Simulation summary

Within r²SCAN, B2 ScRu (Pm3̄m, #221) is found to have a volume of 16.4 Å3/atom. Experiment gives it a volume of 16.43 Å³/atom (diffraction). LaPtSbO₆ (P312, #149) was studied in GGA-PBEsol, where its volume equals 13.8 Å3/atom. In₃Al₃Sb₂As₄ (P3m1, #156) (under 2 GPa) was studied in PET-OMAD-S+D3(BJ) (machine-learned potential), where its volume equals 25.9 Å3/atom. Within GGA-PBEsol, Tl₂SiSe₃ (P1̄, #2) (biaxial ε_∥ = -2.4%, (001) plane) is found to have a volume of 27.0 Å3/atom. Hg4SiGe3Te4 (P3m1) (-0.75% biaxial strain in the (0001) plane) was studied in HSE, where its volume equals 28.8 Å3/atom. Within HSE, Ag2FeInO4 (C2/m) is found to have a volume of 13.6 Å3/atom. AgCuAl₂Se₄ (I4̄, #82) (under 4 GPa) was studied in HSE, where its volume equals 22.0 Å3/atom. Within SG4, Rb3AuBr2 (Immm) is found to have a volume of 41.7 Å3/atom.